| Crystal | Symmetry | expt. | Method | Enthalpy of formation [eV/atom] |
|---|---|---|---|---|
| Pd<sub>4</sub>Pt<sub>2</sub>B | Fddd, no. 70 | - | r2SCAN meta-GGA | -0.18 |
| CaNd<sub>3</sub>Te<sub>4</sub> | R-3m, no. 166 | - | r2SCAN meta-GGA | -1.73 |
| AgHg<sub>2</sub>GaTe<sub>4</sub> | Pc, no. 7 | - | r2SCAN+rVV10 | -0.22 |
| Ca<sub>5</sub>SnBr<sub>4</sub> | I4/m, no. 87 | - | r2SCAN meta-GGA | -1.44 |
| AlSnAsO6 | P312 | - | r2SCAN meta-GGA | -2.06 |
| Bi<sub>2</sub>SnS<sub>4</sub> | Pnma, no. 62 | - | r2SCAN meta-GGA | -0.42 |
| NdLuF<sub>6</sub> | P321, no. 150 | - | r2SCAN meta-GGA | -4.40 |
| SrHg<sub>3</sub>B<sub>4</sub>O<sub>10</sub> | P1, no. 1 | - | r2SCAN meta-GGA | -1.93 |
| ordered W<sub>0.5</sub>Mo<sub>0.5</sub>O<sub>2</sub> | Cmmm, no. 65 | - | r2SCAN+U | -2.11 |
| In3Te | Im-3m | - | r2SCAN+rVV10 | -0.09 |
| Cs<sub>2</sub>Rb<sub>2</sub>Se | R-3m, no. 166 | - | r2SCAN meta-GGA | -0.70 |
| FeCoNi<sub>4</sub> | C2/m, no. 12 | - | r2SCAN meta-GGA | -0.06 |
| LaNiO<sub>3</sub> | R-3c, no. 167 | - | r2SCAN meta-GGA | -2.49 |
| La<sub>2</sub>Tm<sub>6</sub>CP<sub>6</sub> | Fm-3m, no. 225 | - | r2SCAN meta-GGA | -1.45 |
| MoO3 | P63 | MoO3 (Pnma): formation enthalpy = -745.3 kJ/mol (298 K, Kubaschewski thermochemical tables) | HSEsol | -1.85 |
| IrTe<sub>2</sub> | Pnma, no. 62 | - | r2SCAN meta-GGA | -0.33 |